Computed values

Formula & Symmetry & Case & Theory & Remark & Result & lab value \\
\hline
Ru2Si & P63/mmc & - & r²SCAN & - & average volume per atom 13.2 A^3/atom & - \\
monoclinic HfZrMo$_{4}$O$_{16}$ & Pm & - & HSE06 & - & computed direct band gap 4.821 eV & - \\
tetragonal Pd$_{3}$Ag$_{2}$ & P4/mmm & (001) biaxial strain, ε = +1% & EAM (force field) & - & average volume per atom 15.6 A^3/atom & - \\
trigonal ZnO & P3m1 & (0001) biaxial strain, ε = +3.6% & PBEsol & - & onset of the high-absorption region (α ≥ 10/μm) 2.405 eV; R(589 nm) 14.43 %; n(589 nm) 2.129; optical constant k at λ = 589 nm 0.401; n(193 nm) 2.005; optical constant k at λ = 193 nm 0.724 & unstrained ZnO (zincite, P63mc): refractive index = 2.008 (at 589 nm) \\
orthorhombic Sc$_{4}$Al$_{3}$Ge & Pmm2 & - & r²SCAN & - & formation energy -0.55 eV/atom & - \\
rhombohedral Pb$_{2}$SnCdTe$_{4}$ & R3m & R3m-ordered, unlike-pair fraction 30% & HSE06 & - & computed band gap E$_{g}$ 0.53 eV & - \\
TiS & P-6m2 & +0.8% biaxial strain in the (11-20) plane & PBEsol & - & average volume per atom 14.4 A^3/atom & unstrained TiS (R-3m): volume = 14.86 Å³/atom (diffraction) \\
hexagonal ScAuSn & P-62m & - & HSE12s & - & computed band gap E$_{g}$ 0.00 eV & - \\
tetragonal BaRuO$_{4}$ & I4$_{1}$/amd & - & SCAN & doubtful: it includes the strain energy of another functional's geometry & formation energy -1.76 eV/atom & - \\
tetragonal SnPb$_{4}$S$_{3}$Se$_{2}$ & I4/mmm & - & PET-OMat-S (machine-learned potential) & - & second-order elastic constant C$_{44}$ 13.44 GPa; VRH Poisson's ratio 0.286; longitudinal acoustic velocity (polycrystalline average) 3.348 km/s; polycrystalline transverse sound velocity 1.833 km/s; Debye temperature derived from elastic moduli 200.7 K & - \\
monoclinic Y$_{4}$CoCuPd & P2/m & - & r²SCAN & - & mean distance between the copper site and the 11 closest atoms 3.101 Å & - \\
hexagonal TlYbS$_{2}$ & P6$_{3}$/mmc & in the unit cell of CsYbS$_{2}$ & PBEsol & - & second-order elastic constant C$_{33}$ 62.45 GPa; second-order elastic constant C$_{44}$ 10.27 GPa; VRH Poisson's ratio 0.245; longitudinal acoustic velocity (polycrystalline average) 2.843 km/s; polycrystalline transverse sound velocity 1.653 km/s; Debye temperature derived from elastic moduli 182.3 K & - \\
triclinic B$_{5}$P$_{2}$AsSb$_{2}$ & P1 & P1-ordered, unlike-pair fraction 44% & PBEsol & - & computed band gap E$_{g}$ 0.81 eV & - \\
monoclinic AgAu$_{3}$Ge & C2/c & in the unit cell of AgAu$_{3}$Sn & LDA & - & mean density of states in a window of roughly ±0.2 eV centred on E$_{F}$ 0.303 states/eV per atom & - \\
tetragonal Zr$_{2}$PtCo$_{3}$Si$_{4}$ & P-4m2 & - & vdW-DF2 & - & formation energy -0.56 eV/atom & - \\
Y3Sc2SiTe5 & C2/m & +1.6% biaxial strain in the (010) plane & r²SCAN & - & unit cell dimension a 13.75 Å; b-axis lattice constant 5.968 Å; c-axis lattice parameter 8.626 Å; density 5.066 g/cc; mean nearest-neighbor separation 2.916 Å; shortest Si–X distance (X in the first shell) 2.774 Å & - \\
monoclinic Zn$_{3}$Hg$_{3}$Se$_{5}$Te & C2/m & - & PBEsol & doubtful: this method may have relaxed the cell to another structure than the given one & average volume per atom 21.6 A^3/atom & - \\
monoclinic C$_{12}$H$_{8}$O$_{2}$S & C2/c & under 1.5 GPa & r2SCAN+D3(BJ) & - & average electron effective mass 3.01 m_e & - \\
tetragonal Zr$_{8}$W & I4/mmm & - & PBEsol & - & mean density of states in a window of roughly ±0.2 eV centred on E$_{F}$ 1.527 states/eV per atom & - \\
tetragonal SnPbSeTe & P4/nmm & (001) biaxial strain, ε = +0.75% & rev-vdW-DF2 & - & E$_{strained}$ − E$_{unstrained}$ 1.307 meV atom⁻¹; mean in-plane stress (negative in compression) 0.919 GPa & - \\
tetragonal Mg$_{3}$Pt$_{4}$Al & I4/mmm & - & PBEsol & - & mean density of states in a window of roughly ±0.2 eV centred on E$_{F}$ 0.199 states/eV per atom & - \\
tetragonal LuFe$_{2}$CoC & P4/mmm & - & r²SCAN & - & degree of spin polarisation around E$_{F}$ -53.96 %; largest atomic spin magnetic moment 2.506 Bohr magnetons & - \\
cubic InNiF$_{3}$ & Pm-3m & - & PET-OMat-S (machine-learned potential) & - & Debye temperature derived from elastic moduli 346.1 K & - \\
orthorhombic CTe$_{2}$ & Pnma & - & r2SCAN+D3(BJ) & - & direction-averaged hole mass m$_{h}$ (harmonic mean) 0.622 m_e & - \\
monoclinic In$_{4}$PbGe$_{3}$Te$_{4}$ & Pm & ε$_{biax}$ = +2.25% in the (001) plane, all other strains zero & r2SCAN+D3(BJ) & - & E$_{strained}$ − E$_{unstrained}$ 8.184 meV atom⁻¹; mean in-plane stress (negative in compression) 1.721 GPa & - \\
tetragonal Ta$_{2}$Pt$_{2}$AlIn & P-4m2 & - & LDA & doubtful & direction-averaged hole mass m$_{h}$ (harmonic mean) 0.184 m_e & - \\
monoclinic Hg$_{2}$Be$_{3}$Se$_{3}$Te$_{2}$ & Cm & - & PBEsol & - & direction-averaged hole mass m$_{h}$ (harmonic mean) 0.358 m_e & - \\
orthorhombic CrAl$_{2}$ & Pnma & FM & PBEsol & - & formation energy -0.08 eV/atom & - \\
monoclinic La$_{2}$Ni$_{2}$O$_{5}$ & C2/c & under 6 GPa & r²SCAN & - & largest atomic spin magnetic moment 1.569 Bohr magnetons & - \\
monoclinic NiTaNb$_{2}$W$_{4}$ & C2/m & - & PET-OMat-S (machine-learned potential) & - & formation energy 0.06 eV/atom & - \\
PbBPO5 & P3121 & at 1.5 GPa & HSE06 & - & unit cell dimension a 6.903 Å; c-axis lattice parameter 6.859 Å; density 5.790 g/cc; mean nearest-neighbor separation 1.612 Å; shortest O–X distance (X in the first shell) 1.437 Å; longest O bond length in the first coordination shell 1.575 Å & PbBPO5 (P3121) at ambient pressure: a = 6.851, c = 6.821 Å (diffraction) \\
orthorhombic W$_{3}$MoO$_{12}$ & Pmmm & (010) biaxial strain, ε = +1.6% & PBEsol & - & average volume per atom 14.0 A^3/atom & - \\